DFT results

Task: estimate the GGA-PBE result for tetragonal Mo<sub>3</sub>Ag (space group P4/mmm).
Answer: elastic constant C13 161.1 GPa, elastic constant C33 208.9 GPa, elastic constant C44 93.09 GPa, Poisson's ratio (Hill average) 0.350, longitudinal speed of sound in a polycrystal 5.068 km/s and transverse speed of sound in a polycrystal 2.433 km/s

Task: estimate the GGA-PBEsol result for hcp yttrium (space group P6<sub>3</sub>/mmc).
Answer: elastic constant C13 24.15 GPa, elastic constant C33 83.40 GPa, elastic constant C44 25.93 GPa, Poisson's ratio (Hill average) 0.239, longitudinal speed of sound in a polycrystal 4.061 km/s and transverse speed of sound in a polycrystal 2.378 km/s
In the lab, Y (P63/mmc) shows a C13 of 21 GPa (hcp, single crystal, 350 K), a C33 of 76.9 GPa (hexagonal, single crystal, 298 K, adiabatic), a C44 of 24 GPa, a Poisson's ratio of 0.265 (hcp), a longitudinal speed of sound of 4280 m/s (α) and a transverse speed of sound of 2.38 km/s (293 K).

Q: What does GGA-PBEsol give for tetragonal VHfB<sub>2</sub> (space group P4/mmm)?
A: The elastic constant C13 is 65.00 GPa, the elastic constant C33 is 473.3 GPa, the elastic constant C44 is 84.08 GPa, the Drude plasma energy (mean over directions) is 5.910 eV, the Drude plasma energy (in the basal plane) is 5.871 eV and the Drude plasma energy (along c) is 5.986 eV.

Q: What does GGA-PBEsol give for tetragonal Al<sub>2</sub>GaN<sub>3</sub> (space group I4/mmm)?
A: The elastic constant C13 is 172.3 GPa, the elastic constant C33 is 410.2 GPa, the elastic constant C44 is 268.9 GPa, the Poisson's ratio (Hill average) is 0.193, the longitudinal speed of sound in a polycrystal is 9.871 km/s and the transverse speed of sound in a polycrystal is 6.088 km/s.

Q: What does GGA-PBEsol give for nickeline (nickel monoarsenide) (at 4 GPa)?
A: The elastic constant C13 is 127.8 GPa, the elastic constant C33 is 266.7 GPa, the elastic constant C44 is 73.29 GPa, the Poisson's ratio (Hill average) is 0.353, the longitudinal speed of sound in a polycrystal is 5.511 km/s and the transverse speed of sound in a polycrystal is 2.629 km/s.

Q: What does GGA-PBEsol give for D022 tantalum trialuminide (space group I4/mmm)?
A: The elastic constant C13 is 59.30 GPa, the elastic constant C33 is 290.4 GPa, the elastic constant C44 is 109.8 GPa, the Poisson's ratio (Hill average) is 0.188, the longitudinal speed of sound in a polycrystal is 6.398 km/s and the transverse speed of sound in a polycrystal is 3.964 km/s.

Task: estimate the GGA-PBEsol result for hexagonal Mo<sub>2</sub>CSi (space group P-6m2).
Answer: elastic constant C13 188.5 GPa, elastic constant C33 537.5 GPa, elastic constant C44 211.6 GPa, Drude plasma energy (mean over directions) 3.995 eV, Drude plasma energy (in the basal plane) 3.624 eV and Drude plasma energy (along c) 4.649 eV

Task: estimate the GGA-PBEsol result for chromatite (calcium chromate(VI)).
Answer: elastic constant C13 47.53 GPa, elastic constant C33 187.7 GPa, elastic constant C44 32.41 GPa, Poisson's ratio (Hill average) 0.331, longitudinal speed of sound in a polycrystal 6.051 km/s and transverse speed of sound in a polycrystal 3.039 km/s

Task: estimate the GGA-PBE result for tetragonal Zn<sub>2</sub>HgSSe<sub>2</sub> (space group I-4m2).
Answer: elastic constant C13 46.45 GPa, elastic constant C33 75.74 GPa, elastic constant C44 30.54 GPa, Poisson's ratio (Hill average) 0.321, longitudinal speed of sound in a polycrystal 3.810 km/s and transverse speed of sound in a polycrystal 1.956 km/s

Q: What does GGA-PBEsol give for rutile-type silicon(IV) oxide (at 8 GPa)?
A: The elastic constant C13 is 207.7 GPa, the elastic constant C33 is 759.4 GPa, the elastic constant C44 is 255.5 GPa, the Poisson's ratio (Hill average) is 0.228, the longitudinal speed of sound in a polycrystal is 12.00 km/s and the transverse speed of sound in a polycrystal is 7.121 km/s.
As measured, SiO2 (P42/mnm) at ambient pressure has a C44 of 258 GPa (single crystal, Brillouin scattering) and a Poisson's ratio of 0.204 (ultrasonic sound velocities). As measured, SiO2 (stishovite (rutile structure), P42/mnm) at ambient pressure has a C13 of 203 GPa (298 K) and a C33 of 776 GPa (298 K). As measured, SiO2 (stishovite, P42/mnm) at ambient pressure has a longitudinal speed of sound of 11.92 km/s (300 K) and a transverse speed of sound of 7.16 km/s (300 K).

Q: What does GGA-PBEsol give for tetragonal Ag<sub>2</sub>Sc (space group I4/mmm)?
A: The elastic constant C13 is 74.58 GPa, the elastic constant C33 is 185.3 GPa, the elastic constant C44 is 55.55 GPa and the Poisson's ratio (Hill average) is 0.324.

Task: estimate the GGA-PBEsol result for alpha-molybdenum diboride.
Answer: elastic constant C13 247.2 GPa, elastic constant C33 410.3 GPa, elastic constant C44 164.9 GPa, Poisson's ratio (Hill average) 0.275, longitudinal speed of sound in a polycrystal 8.516 km/s and transverse speed of sound in a polycrystal 4.747 km/s

Q: What does GGA-PBEsol give for tetragonal dilithium cyanamide (space group I4/mmm)?
A: The elastic constant C13 is 43.70 GPa, the elastic constant C33 is 139.5 GPa, the elastic constant C44 is 6.43 GPa and the Poisson's ratio (Hill average) is 0.365.

Task: estimate the GGA-PBEsol result for tetragonal Zr<sub>2</sub>VN<sub>3</sub> (space group I4/mmm) (remark: not the ground state).
Answer: elastic constant C13 109.8 GPa, elastic constant C33 504.2 GPa, elastic constant C44 103.9 GPa, largest spin moment on one atom 0.921 μB, Drude plasma energy (mean over directions) 5.991 eV and Drude plasma energy (in the basal plane) 6.963 eV

Task: estimate the GGA-PBEsol result for wurtzite cadmium(II) selenide (at 2 GPa).
Answer: elastic constant C13 47.98 GPa, elastic constant C33 90.76 GPa, elastic constant C44 11.37 GPa, Poisson's ratio (Hill average) 0.400, longitudinal speed of sound in a polycrystal 3.680 km/s and transverse speed of sound in a polycrystal 1.504 km/s
Measurements on CdSe (P63mc) at ambient pressure find a C33 of 83.6 GPa (single crystal, 298 K), a Poisson's ratio of 0.37, a longitudinal speed of sound of 3.68 km/s (polycrystal, 295 K, ultrasonic pulse-echo) and a transverse speed of sound of 1.54 km/s (300 K). Measurements on CdSe (hexagonal, P63mc) at ambient pressure find a C44 of 13 GPa (298 K, ultrasound). Measurements on CdSe (hexagonal, point group 6mm, P63mc) at ambient pressure find a C13 of 39.3 GPa (single crystal).

Task: estimate the GGA-PBEsol result for IrCu (space group P4/mmm).
Answer: elastic constant C13 228.9 GPa, elastic constant C33 271.0 GPa, elastic constant C44 122.8 GPa, Drude plasma energy (mean over directions) 7.510 eV, Drude plasma energy (in the basal plane) 8.042 eV and Drude plasma energy (along c) 6.314 eV

Task: estimate the GGA-PBEsol result for HfNbN (space group P3m1).
Answer: elastic constant C13 127.2 GPa, elastic constant C33 429.0 GPa, elastic constant C44 108.6 GPa, Drude plasma energy (mean over directions) 2.615 eV, Drude plasma energy (in the basal plane) 2.444 eV and Drude plasma energy (along c) 2.925 eV

Task: estimate the r²SCAN result for α-BiLi.
Answer: elastic constant C13 19.60 GPa, elastic constant C33 50.77 GPa, elastic constant C44 6.53 GPa, Poisson's ratio (Hill average) 0.336, longitudinal speed of sound in a polycrystal 2.757 km/s and transverse speed of sound in a polycrystal 1.370 km/s

Task: estimate the r²SCAN result for tetragonal HfNbCN (space group P4/mmm).
Answer: elastic constant C13 129.8 GPa, elastic constant C33 564.9 GPa, elastic constant C44 151.5 GPa, Drude plasma energy (mean over directions) 7.473 eV, Drude plasma energy (in the basal plane) 7.550 eV and Drude plasma energy (along c) 7.315 eV

Q: What does GGA-PBEsol give for ScAlN2 (space group P3m1) (-4.5% biaxial strain in the (0001) plane)?
A: The elastic constant C13 is 137.2 GPa, the elastic constant C33 is 306.2 GPa, the elastic constant C44 is 31.63 GPa, the energy relative to the unstrained cell is 39.08 meV/atom, the mean in-plane stress, positive in tension is -12.40 GPa and the Poisson's ratio (Hill average) is 0.369.

Task: estimate the GGA-PBEsol result for tetragonal AlCuPt<sub>2</sub> (space group P4/mmm).
Answer: elastic constant C13 184.9 GPa, elastic constant C33 281.1 GPa, elastic constant C44 113.1 GPa, Poisson's ratio (Hill average) 0.316, longitudinal speed of sound in a polycrystal 4.865 km/s and transverse speed of sound in a polycrystal 2.526 km/s

Q: What does r²SCAN give for trigonal WTiC (space group P3m1)?
A: The elastic constant C13 is 131.3 GPa, the elastic constant C33 is 500.3 GPa, the elastic constant C44 is 116.1 GPa, the Drude plasma energy (mean over directions) is 1.562 eV, the Drude plasma energy (in the basal plane) is 1.498 eV and the Drude plasma energy (along c) is 1.681 eV.

Task: estimate the GGA-PBE result for CoAl3 (space group P4/mmm).
Answer: elastic constant C13 64.45 GPa, elastic constant C33 149.2 GPa, elastic constant C44 7.96 GPa and Poisson's ratio (Hill average) 0.375

Q: What does GGA-PBEsol give for NiAs-type PtSb?
A: The elastic constant C13 is 100.5 GPa, the elastic constant C33 is 269.8 GPa, the elastic constant C44 is 28.42 GPa, the Poisson's ratio (Hill average) is 0.386, the longitudinal speed of sound in a polycrystal is 3.852 km/s and the transverse speed of sound in a polycrystal is 1.660 km/s.